Computed values

Crystal, Symmetry, Method, Result, observed
Ti₉Nb, "P6̄m2, #187", r²SCAN, lattice constant a 2.928 Å; unit cell dimension c 23.45 Å; mass density 4.994 g/cm^3; mean nearest-neighbor separation 2.867 Å; minimum first-shell distance around Nb 2.928 Å; distance from niobium to the furthest atom in its first coordination sphere 2.970 Å, -
Ca₃PVO₇, "I4mm, #107", DFT-LDA, electronic density of states near the Fermi level (within about 0.4 eV) 0.195 states/eV per atom; near-E_F spin polarization 48.18 %; maximum spin magnetic moment on a single atom 1.436 μ_B, -
CsGaF₄, "I4̄m2, #119", GGA-PBEsol, Voigt–Reuss–Hill shear modulus 6.15 GPa; VRH-averaged elastic modulus E 16.39 GPa; elastic stiffness c11 31.25 GPa; elastic stiffness c12 8.39 GPa; elastic stiffness c13 11.65 GPa, -
GaAl2N3, P3m1, GGA-PBE, calculated VBM–CBM gap 2.95 eV, "GaAl2N3 (alloy, P63mc): band gap 4.87 eV (film, optical transmittance and reflectance)"